First-principles data

Crystal & Space group & Case & Theory & Remark & Calculated direct gap E$_{g}$,dir [eV] & measured \\
\hline
ordered Na$_{0.5}$Li$_{0.5}$NbO$_{3}$ & R3 & uniaxial strain ∥ [0001]: -1.6% & WC & - & 3.284 & - \\
ordered Sn$_{0.375}$Si$_{0.125}$Ge$_{0.5}$ & Cm & (001) biaxial strain, ε = +0.5% & PBE0 & doubtful: the k-mesh, or the interpolation on it, may be too coarse & 0.474 & - \\
Sn2SiGeO8 & Pm & - & HSE06@PBE & - & 2.961 & - \\
ordered Ge$_{0.5}$Si$_{0.5}$O$_{2}$ & Cmmm & (001) biaxial strain, ε = -1.5% & GLLB-SC & - & 5.619 & - \\
cubic WO$_{3}$ & - & uniaxial strain ∥ [110]: -2% & GW (G0W0 from PBE) & - & 2.110 & unstrained WO3 (P21/c): smallest direct gap 3.5 eV (direct optical gap, photoelectrochemical) \\
Pb2ScNbO6 & Pmm2 & - & LDA & - & 2.258 & Pb2ScNbO6 (alloy, Pm-3m): band gap 3.2 eV (optical absorption edge) \\
ordered ZnS$_{0.625}$Se$_{0.375}$ & P3m1 & uniaxial strain ∥ [1$\bar{1}$00]: -1% & HSE06@PBE & - & 2.455 & - \\
HfMoO5 & I4mm & at 5 GPa & r2SCAN & - & 1.422 & - \\
CsK3Cl4 & R-3m & -2.4% uniaxial strain along [11-20], other dimensions held & PBE+D3(BJ) & - & 4.948 & - \\
InPS$_{4}$ & I$\bar{4}$ & - & AM05 & - & 2.532 & band gap 3.44 eV \\
Ga$_{2}$AlPAs$_{2}$ & I$\bar{4}$m2 & -3.6% biaxial strain parallel to (100), zero out-of-plane strain & GW (G0W0 from PBE) & - & 1.767 & - \\
In3AlN4 & Pm & -2% uniaxial strain along [100] & PBE0@PBE & - & 2.078 & - \\
HfSi3O8 & R3m & on the lattice of GeSi3O8 & HSE06@PBE & - & 6.202 & - \\
ordered Hf$_{0.75}$Zr$_{0.25}$O$_{2}$ & P$\bar{4}$2m & uniaxial strain ∥ [001]: -2% & PBEsol & - & 4.218 & - \\
PbSnO2 & R3m & -1.5% biaxial strain in the (0001) plane & r2SCAN & - & 1.597 & - \\
InNbO4 & Cmmm & on the lattice of BiNbO4 & HSE06@PBE & - & 3.483 & - \\